Calculated properties

Formula	Space group	System	Method	Result	experiment
Tl2CO3	C2/m	+1.5% biaxial strain in the (010) plane	GGA-PBEsol	mean atomic volume 17.2 Å^3/atom	-
ordered W0.5Mo0.5S2	P-6m2	-2.4% uniaxial strain along [11-20]	PBE0@PBE	computed energy gap 1.96 eV	unstrained W0.5Mo0.5S2 (alloy, P63/mmc): band gap 1.4 eV (photoluminescence at ambient conditions)
Cd3Se2Te	Cmc21	-2% biaxial strain in the (010) plane	SevenNet-l3i5+D3(BJ) (machine-learned potential)	E_strain 5.294 meV/atom; average in-plane stress (tensile positive) -1.393 GPa	-
NiCo5Ti4	P4/mmm	+1% biaxial strain in the (110) plane, other dimensions held	GGA-PBEsol	DOS spin polarization near E_F -20.45 %; average in-plane stress (tensile positive) 4.342 GPa	-